Simulation summary

When Nb4TiTaSi4 (P4/m) (+1% equibiaxial strain in (001)) is calculated with HSE03, the DOS within ~0.2 eV of E_F is 0.445 states/eV per atom, the energy relative to the unstrained structure is 4.011 meV/atom and the average of the two in-plane principal stresses (tension taken as positive) is 3.946 GPa. When Au4Si (I-42m) is calculated with vdW-DF3-opt1, the DOS within ~0.4 eV of E_F is 0.156 states/eV per atom. We ran PBEsol on Ni2RuCa2 (Immm) and found that its formation enthalpy is -0.02 eV per atom. When AlGa2NAs2 (Cm) is calculated with HSE06 (remark: doubtful), the calculated band gap is 0.26 eV. We ran rVV10 on gamma-InSe (R3m) (+1.12% [1-100]/[11-20] shear strain) and found that its lowest optical phonon frequency at Γ (imaginary shown as negative) is 37.60 cm⁻¹. We ran LDA on Li6SbAs (P4/mmm) ((1,1) superlattice) and found that its m_e* is 0.34 m₀. We ran MACE-MPA-0 (machine-learned potential) on BaIrRh (Imma) and found that its lowest optical phonon frequency at Γ (imaginary shown as negative) is 40.18 cm⁻¹. We ran r²SCAN+SOC on NiAs-type NbS (P63/mmc) (+1% uniaxial strain along [1-100]) and found that its calculated band gap is 0.00 eV. When Nb8AsP7 (Cmm2) is calculated with MS0, the mean atomic volume is 16.0 Å³ per atom. When MgCN2 (R-3m) (-3% uniaxial strain along [11-20]) is calculated with PBEsol, the mean atomic volume is 10.6 Å³ per atom. We ran rSCAN on WCrMo8 (P-1) and found that its DOS within ~0.4 eV of E_F is 0.630 states/eV per atom. When Sn2Rh (I4/mcm) (+3% equibiaxial strain in (110)) is calculated with r2SCAN, the DOS within ~0.2 eV of E_F is 0.406 states/eV per atom, the energy relative to the unstrained structure is 20.53 meV/atom and the average of the two in-plane principal stresses (tension taken as positive) is 5.327 GPa. We ran r2SCAN on SnTi2 (P63/mmc) (-3% equibiaxial strain in (0001)) and found that its lattice constant a is 4.588 Å, its lattice parameter c is 5.686 Å, its theoretical density is 6.872 g/cm^3, its average distance from each atom to its closest neighbor is 2.713 Å, its shortest Ti nearest-neighbour distance is 2.649 Å and its maximum distance from Ti to its first-shell neighbors is 3.006 Å. In the lab, unstrained SnTi2 (hP6, P63/mmc) shows a = 4.65 Å. We ran optB88-vdW on Rh2Hf2AsP (P-4m2) and found that its C13 is 131.4 GPa, its C33 is 209.0 GPa, its C44 is 67.17 GPa, its ν_VRH is 0.346, its polycrystalline longitudinal sound velocity is 4.750 km s⁻¹ and its polycrystalline transverse sound velocity is 2.304 km s⁻¹. We ran PBEsol on Zn2PtHf (F-43m) and found that its lowest optical phonon frequency at Γ (imaginary shown as negative) is 111.2 cm⁻¹. We ran vdW-DF3-opt2 on TlAg2NaCl6 (R3) (remark: doubtful) and found that its harmonic average of the effective mass of holes over crystal directions is 2.029 m₀. When In5P2As3 (Imm2) is calculated with r²SCAN0, the calculated band gap is 1.46 eV. Experimentally, In5P2As3 (alloy, F-43m) has a band gap of 0.79 eV (film, 77 K, photoluminescence). We ran r²SCAN+rVV10 on Fe2Sr2OS2Cl2 (I4/mmm) (+1% [001] uniaxial strain) and found that its DOS within ~0.2 eV of E_F is 0.319 states/eV per atom, its spin polarisation near the Fermi level is -99.88 % and its largest atomic spin magnetic moment is 3.575 μB. When WLuO4 (Cmmm) is calculated with r2SCAN, the formation enthalpy is -2.82 eV per atom. When ThCdK2TeS3 (Pm) is calculated with PBEsol, the total (electronic + ionic) dielectric constant is 12.6. We ran MACE-MPA-0 (machine-learned potential) on Au4Ru2Sc3Zr3 (I4/mmm) (remark: without LO-TO splitting) and found that its ω_max(Γ) is 222 cm⁻¹. When GeSi3 (I-42d) (ε = +3% along [100], all other strain components zero) is calculated with HSE06 (remark: without LO-TO splitting), the ω_max(Γ) is 492 cm⁻¹. In the lab, Si0.75Ge0.25 (diamond-type random alloy, Fd-3m) shows a highest zone-centre phonon of 502 cm⁻¹ (film, 300 K, Raman scattering). We ran SCAN on NbTi5C6 (P-3m1) (remark: doubtful: it includes the strain energy of another functional's geometry) and found that its formation enthalpy is -0.98 eV per atom. We ran r²SCAN+D4 on AlZnBS4 (I-4) and found that its mean clamped-ion dielectric constant is 5.151, its direction-averaged n(0) is 2.269 and its optical birefringence (extraordinary minus ordinary) is 0.007. We ran PBEsol on Al4V3 (Immm) (remark: without LO-TO splitting) and found that its ω_max(Γ) is 430 cm⁻¹. When Ga2Al3P2Bi3 (R3m) is calculated with PBEsol (remark: without LO-TO splitting), the ω_max(Γ) is 340 cm⁻¹. We ran HISS on InKMg2S4 (I-42m) and found that its calculated band gap is 3.92 eV. We ran BEEF-vdW on CaBa2O3 (Immm) and found that its mean atomic volume is 19.4 Å³ per atom. We ran PBEsol on D022 Al3V (+2.25% [100]/[001] shear strain) and found that its DOS within ~0.2 eV of E_F is 0.251 states/eV per atom, its average v_F is 2.002 10⁵ m/s, its energy relative to the unstrained structure is 2.440 meV/atom and its shear stress is 2.415 GPa. When CaCsP (P4/nmm) (-1% equibiaxial strain in (001)) is calculated with r²SCAN+D4, the calculated E_g^dir is 2.091 eV. We ran r2SCAN on RbLiSnCl6 (P312) (+1.6% biaxial strain in the (0001) plane) and found that its mean atomic volume is 30.6 Å³ per atom. When hexagonal LiO (P63/mmc) (+2% equibiaxial strain in (11-20)) is calculated with PET-OMat-S+D3(BJ) (machine-learned potential), the energy relative to the unstrained structure is 3.650 meV/atom and the average of the two in-plane principal stresses (tension taken as positive) is 3.559 GPa.